## AsFHg2 [R-3m, no. 166], at a pressure of 10 GPa
PW91 results
N(E) within ~0.2 eV of E_F: 0.232 states/eV per atom
avg. Fermi velocity v_F: 6.958 10⁵ m/s

## SZn [F-43m, no. 216], with the lattice vectors of ZnSe
PET-MAD-S 1.6 (machine-learned potential) results
Hill-averaged shear modulus G_H: 30.96 GPa
isotropic Young's modulus in the Voigt–Reuss–Hill (VRH) scheme: 73.36 GPa
single-crystal elastic constant C11: 68.68 GPa
single-crystal elastic constant C12: 23.82 GPa
single-crystal elastic constant C44: 38.42 GPa
expt.: unstrained SZn (F-43m): Young's modulus 74.5 GPa (Cleartran grade), C44 46.13 GPa (single crystal, 300 K); unstrained SZn (cubic, F-43m): shear modulus 33 GPa (polycrystal, 293 K); unstrained SZn (zinc blende, F-43m): C11 98.1 GPa; unstrained SZn (zincblende, F-43m): C12 66.6 GPa

## Fe2Co3Pd3 [R-3m]
SevenNet-0 (machine-learned potential) results
remark: without LO-TO splitting
top zone-centre optical mode: 228 cm⁻¹

## NTa [P63/mmc, no. 194]
r2SCAN results
min. optical phonon freq. at Γ (imag. as negative): 119.2 cm⁻¹